compound; space group; theory; theoretical energy band gap [eV]; lab value
hexagonal MgRbCl3; P6_3/mmc; r²SCAN+rVV10; 5.90; -
tetragonal ZnLiPS4; I-4; HSE06; 3.69; optical gap 3.38 eV (at an unstated temperature)
tetragonal CuLaOI2; P4/nmm; HSE06; 3.26; -
orthorhombic AlLiH4; Cmmm; HSE06; 3.57; -
rhombohedral BiI3; -; HSE06+D3; 3.03; band gap 1.78 eV (rhombohedral, indirect)
cubic PdLiSb; F-43m; r²SCAN+rVV10; 0.00; -
MgZn(SeO3)2; P21/c; r2SCAN; 4.27; -
HfBeSi; P63/mmc; r²SCAN+rVV10; 0.00; -
cubic antiperovskite AuK3O; -; DD-r²SCANH with spin-orbit coupling; 2.09; -
rhombohedral HgRaO2; R-3m; G0W0 with spin-orbit coupling; 4.15; -
tetragonal Nb3Ta2S2; I4/mmm; r2SCAN; 0.00; -
monoclinic CuGe2P3; Cc; HSE06; 0.65; CuGe2P3 (phase not stated): band gap 0.9 eV (298 K)